Calculated properties

With r2SCAN, we obtain for cubic lithium iodide (remark: without LO-TO splitting) a top zone-centre optical mode of 133 1/cm. As measured, LiI (Fm-3m) has a highest zone-centre phonon of 144 cm⁻¹ (film, far-infrared transmission).
Calculations on rhombohedral Ca7MnO12Pt2 (#155) with r2SCAN yield a maximum atom-resolved spin moment of 4.490 μB.
Calculations on tetragonal lead(II) titanate (-1.6% biaxial strain in the (001) plane) with PBEsol (remark: without LO-TO splitting) yield a top zone-centre optical mode of 709 1/cm. In the lab, unstrained PbTiO3 (tetragonal perovskite, P4mm) shows a highest zone-centre phonon of 626.8 cm⁻¹ (ceramic, 300 K, unpolarised Raman).
With PBEsol, we obtain for InGaP2 (P-4m2) (on the lattice of InGaAs2) a lowest q = 0 optical phonon frequency ν_opt (minus sign if imaginary) of 84.26 1/cm.
With LAK, we obtain for a 2D sheet of MoO3 (molybdic anhydride) a harmonic mean of the directional hole effective masses of 1.234 m₀.
Calculations on trigonal As3In4Sb (#156) (-0.8% biaxial strain in the (0001) plane) with GFN1-xTB (tight binding) yield a ΔE vs. the undeformed cell of 0.906 meV per atom and a mean in-plane stress σ∥ (positive = tensile) of -0.623 GPa.
Calculations on trigonal Ge2SSe3 (#156) with LDA yield an E_form of -0.20 eV per atom.
Calculations on tetragonal AgNaO (#139) with PBE yield a calculated Eg^dir of 1.394 eV.